PBEsol run on wurtzite SiGe (P63mc), +2.4% biaxial strain in the (0001) plane finished: Debye temperature from elastic constants = 436.3 K
rigid-ion Morse (force field) run on MgO2Zn (No. 156), under uniaxial strain of +4.5% in the [0001] direction, other dimensions fixed finished: E(ε) − E(0) = 11.46 meV per atom, stress along the uniaxial loading direction (positive for tension) = 6.984 GPa
r²SCAN run on CGe2Si (No. 115), under uniaxial strain of -1% in the [001] direction finished: lattice parameter a = 3.579 angstrom, c-axis lattice parameter = 5.095 angstrom, volumetric mass density = 4.715 g cm⁻³, ⟨d_NN⟩ = 2.146 angstrom, d_min(Si–first shell) = 2.315 angstrom, maximum distance from Si to its first-shell neighbors = 2.315 angstrom
r²SCAN run on rock-salt zirconium nitride (No. 225), shear strain of +2.25% between the [110] and [001] directions finished: density of states within about 0.2 eV of the Fermi energy = 0.324 states/eV per atom, Fermi velocity averaged over the Fermi surface = 10.28 10⁵ m/s, direction-averaged ω_p = 8.827 eV, ρ × λ (directional average) = 6.780 10⁻¹⁶ Ω m², E(ε) − E(0) = 2.614 meV per atom, shear stress σ_s = 2.984 GPa; vs experiment: ZrN (Fm-3m): plasma energy = 8.07 eV (at room temperature, by spectroscopic ellipsometry, on an epitaxial film)